We ran r2SCAN meta-GGA on Al5As4Sb (I-4m2) and found that its electron effective mass is 0.35 m_e.
When a Ga4AlAs5(100) slab (Imm2) (film 8.1 angstroms in thickness) is calculated with DFT (PBEsol), the ionization potential is 5.1 eV.
When CdBiO2Br (P21/m) is calculated with PBE+D3(BJ), the shear modulus (Hill average) is 17.15 GPa, the Young's modulus (Hill average) is 45.69 GPa, the Poisson's ratio (Hill average) is 0.332, the longitudinal speed of sound in a polycrystal is 3.097 km/s, the transverse speed of sound in a polycrystal is 1.552 km/s and the elastic Debye temperature is 190.3 K.
We ran PET-OMat-S (machine-learned potential) on HfTiSi4 (F222) and found that its energy of mixing from TiSi2 and HfSi2 in the Fddd structure is 27.39 meV/atom.
We ran DFT (PBEsol) on alpha-Co and found that its density of states within about 0.2 eV of the Fermi level is 0.887 states/eV per atom, its spin polarisation near the Fermi level is -64.65 % and its largest spin moment on one atom is 1.639 μB. In the lab, it shows an ordered moment of 1.71 μB (powder, for Co).
When BeNi3Al2 (Cmmm) is calculated with PW91 (remark: doubtful: it includes the strain energy of another functional's geometry), the formation energy is -0.6 eV/atom.
When Pb5Sn3Se8 (P2/m) is calculated with DFT (PBE), the theoretical gap between filled and empty levels is 0.000 eV.
We ran WC on the (100) surface of WMoSi4 (C2/m) (7.9 Å film) and found that its density of states within about 0.2 eV of the Fermi level is 0.564 states/eV per atom.
We ran PBE+D3(BJ) on an atomically thin sheet of W3MoSTe7 (Pm) (1 monolayer) and found that its cleavage energy is 0.6 J/m2.
When a neutral vacant indium site (Va_In) in InAlAsSb (R3m) (28-atom host supercell) is calculated with DFT (PBEsol) (remark: doubtful: the moment doesn't fit the electron count, so bands are partly filled on this k-mesh), the net spin moment of the cell is 0.749 μB and the largest spin moment on one atom is 0.172 μB.
We ran DFT (PBEsol) on La8O4Se3S5 (P1) and found that its mean distance from S to its 4 nearest neighbours is 2.951 Å.
When a Ga5P4As(11-20) slab (R3m) (film 3.9 angstroms in thickness) is calculated with DFT (PBE), the electron affinity is 3.7 eV.
When Ba substituting for Sr in SrGa2 (P6/mmm) (1 in 8) is calculated with DFT (PBE), the density of states within about 0.4 eV of the Fermi level is 0.470 states/eV per atom.
We ran LDA (VWN) on the (110) surface of B2 MnPd (Pm-3m) (4.3 Å film) (remark: not the ground state) and found that its density of states within about 0.2 eV of the Fermi level is 0.518 states/eV per atom, its spin polarisation near the Fermi level is -41.29 % and its largest spin moment on one atom is 3.968 μB.
When a 4H-Ag(0001) slab (film 7.0 angstroms in thickness) is calculated with DFT (PBE), the work function is 4.6 eV. Experimentally, Ag (phase not stated) has a work function of 4.3 eV (average of many determinations).
When alpha-TiBr3 is calculated with PBE+D3(BJ), the density of states within about 0.2 eV of the Fermi level is 0.716 states/eV per atom, the spin polarisation near the Fermi level is 99.99 % and the largest spin moment on one atom is 0.809 μB.
We ran PET-OMat-S+D3(BJ) (machine-learned potential) on a cadmium-for-indium substitution (Cd_In) in InGa2AlO6 (R3) (on 1 of 4 sublattice sites) and found that its substitution energy is 2.2 eV.
We ran r2SCAN meta-GGA on In2AlGaP2As2 (Fmm2) and found that its bulk modulus is 72 GPa.
We ran HSE06@PBE on a tetragonal BaO2(110) slab (I4/mmm) (film 8.0 angstroms in thickness) (remark: doubtful: the cell, or its vacuum, may be too small for this result) and found that its theoretical smallest direct gap is 3.778 eV.
We ran revPBE+SOC on a TiNb(100) slab (Cmmm) (film 6.5 angstroms in thickness) and found that its work function is 3.4 eV.
When an atomically thin sheet of CdGeBr2Cl4 is calculated with DFT (PBEsol) (remark: doubtful), the hole mass (harmonic mean over directions) is 4.412 m_e.
We ran DFT (PBEsol) on a neutral hydrogen interstitial defect (H_i) in In4P3Sb (I-42m) (32-atom host supercell) and found that its largest shift of a host atom is 0.568 Å.
When a L10 PdAu(110) slab (film 10.0 angstroms in thickness) is calculated with DFT (PBEsol), the work function is 5.5 eV.
We ran r2SCAN+D3(BJ) on an antimony-for-silicon substitution (Sb_Si) in Mg2SnSiO6 (R3) (on 1 of 4 sublattice sites) (remark: doubtful: it includes the strain energy of another functional's geometry) and found that its substitution energy is 6.0 eV.
When the (110) surface of PbSnO2 (Imma) (5.9 Å film) is calculated with DFT (PBE), the surface energy is 0.4 J/m2.
When a neutral germanium antisite on the carbon site (Ge_C) (site 3 of 4) in GeSi4C4Sn (Cm) (supercell size: 30 atoms, reference: pure elements) is calculated with MACE-MPA-0 (machine-learned potential), the formation energy is 3.0 eV.
When a tin-for-gallium substitution (Sn_Ga) in GaN (on 1 of 18 sublattice sites) is calculated with WC (remark: doubtful: it includes the strain energy of another functional's geometry), the substitution energy is 2.5 eV.
We ran r2SCAN meta-GGA on a SrB6(311) slab (Pm-3m) (film 6.3 angstroms in thickness) and found that its surface energy is 2.5 J/m2.
We ran optB86b-vdW on an atomically thin sheet of MgCdCl4 (C2/m) (1 monolayer) and found that its electron affinity is 3.9 eV.
We ran LDA (VWN) on an atomically thin sheet of 1T-HfSe2 (4 ML) and found that its theoretical smallest direct gap is 1.251 eV. When bulk HfSe2 (1T, P-3m1) is measured, the smallest direct gap is 2.02 eV (reflectivity).
We ran CHGNet 0.3.0 (machine-learned potential) on Fe3Sn (Fm-3m) and found that its volume is 14 Å³/atom. In experiments on Fe3Sn (P63/mmc), the volume is 13.98 Å³/atom (diffraction).
When a manganese-for-molybdenum substitution (Mn_Mo) (site 2 of 2) in TiMo3N4 (P-6m2) (on 1 of 12 sublattice sites) is calculated with DFT (PBEsol), the lattice constant a is 2.824 Å, the lattice constant c is 11.17 Å, the mean distance from the doped site to its 6 nearest neighbours is 2.166 Å and the change in volume per atom is -0.726 %.